Rb₂Ba₆Sb₅HO (I4/mcm, No. 140) by r2SCAN => formation energy -1.29 eV per atom
russellite Bi₂WO₆ by r2SCAN+rVV10 => formation energy -1.90 eV per atom [measured: formation enthalpy = -1441 kJ/mol, or -1.659 eV/atom (oxide-melt solution calorimetry)]
MgHg2Se2S (Cmc21) by HSE06+D3 => formation energy -0.67 eV per atom
TlAlI4 (P21/c) by r2SCAN+rVV10 => formation energy -0.78 eV per atom
wurtzite ZnS by r2SCAN => formation energy -0.98 eV per atom [measured: ZnS (F-43m): formation enthalpy = -206.1 kJ/mol]
CeNiC₂ (Amm2, No. 38) by r2SCAN => formation energy -0.34 eV per atom
Ca₃Pt₈Hg (R3m, No. 160) by r2SCAN+rVV10 => formation energy -0.82 eV per atom
SiP₂O₇ (P6₃/m, No. 176) by r2SCAN => formation energy -2.50 eV per atom
Ag₂Zn₇ (Cmcm, No. 63) by r2SCAN => formation energy -0.04 eV per atom
ZnBe₂Se₃ (Cc, No. 9) by r2SCAN+rVV10 => formation energy -0.89 eV per atom
Fe₃Ga₃Si₂ (P1̄, No. 2) by r2SCAN => formation energy -0.04 eV per atom
Tb₃NiSi₂ (Pnma, No. 62) by r2SCAN => formation energy -0.81 eV per atom